Cu4AuHf [F-43m, No. 216] was studied in PET-OMat-S (machine-learned potential), where its bulk modulus B0 equals 145 GPa.
Within SevenNet-0 (machine-learned potential), europium disilicide [P6/mmm, No. 191] (remark: not the ground state) is found to have a cell volume per atom of 20.8 Å³/atom. Experimentally, EuSi2 (P6/mmm) has a volume of 21.24 Å³/atom (diffraction).
Within DFT-HSE06, Ag4PdSr [F-43m, No. 216] (remark: without LO-TO splitting) is found to have a top zone-centre optical mode of 220 cm⁻¹.
Ir2HfMg [Fm-3m, No. 225] (lattice fixed to that of MgTiIr2) was studied in DFT-r2SCAN, where its average nearest-neighbor distance equals 2.666 Å and its mean Hf-site bond distance (CN = 8) equals 2.666 Å.
barium aluminum oxide [Ama2, No. 40] (biaxial ε∥ = -1%, (001) plane) was studied in GLLB-SC, where its calculated minimum direct band gap equals 7.659 eV. Experimentally, BaAl2O4 (P63) has an optical gap of 6.5 eV (roughly, at 10 K, by ultraviolet excitation spectroscopy, on a powder).
Al2ScB6 [P6/mmm, No. 191] was studied in DFT-PBEsol, where its frequency of the lowest Γ-point optical mode (negative values denote imaginary frequencies) equals 237.2 cm⁻¹, its ρph(300 K) in the ab plane equals 19.94 μΩ cm, its c-axis ρe-ph at 300 K equals 5.279 μΩ cm, its λe-ph equals 0.381 and its mean free path le of conduction electrons at 300 K equals 13.93 nm.
Al2Ru5Ta2Ti [P4/mmm, No. 123] was studied in DFT-PBEsol (remark: doubtful), where its c-axis ρe-ph at 300 K equals 36.58 μΩ cm.
Within DFT-PBEsol, SnMgZr4 [I422, No. 97] is found to have a stiffness matrix element C33 of 160.4 GPa, a stiffness matrix element C44 of 63.22 GPa, an isotropically averaged Drude plasma energy of 2.555 eV, a free-carrier plasma energy in the ab plane of 2.259 eV, an intraband plasma frequency ωp (E ∥ c) of 3.062 eV and an orientation-averaged ρλ product of 19.70 10⁻¹⁶ Ω m².
GaN [R3m] (-1.6% biaxial strain in the (0001) plane) was studied in DFT-r2SCAN, where its strain component in the direction normal to (0001) equals 0.728 %.
Within HSE03, dithallium selenide [P-3m1, No. 164] (lattice fixed to that of In2Se) (remark: without LO-TO splitting) is found to have a top zone-centre optical mode of 116 cm⁻¹.
AgCeGe [P6_3mc, No. 186] was studied in GAM (remark: doubtful: it relaxed to a cell whose proportions differ from the given one's by over 8%), where its max. atomic spin moment ms equals 1.166 μ_B. In the lab, it shows an ordered moment of 1.6 μB (for Ce, neutron powder diffraction).
HgRh2Nb [I4/mmm, No. 139] was studied in SevenNet-l3i5 (machine-learned potential) (remark: doubtful: it relaxed to a cell whose proportions differ from the given one's by over 8%), where its frequency of the lowest Γ-point optical mode (negative values denote imaginary frequencies) equals -67.61 cm⁻¹.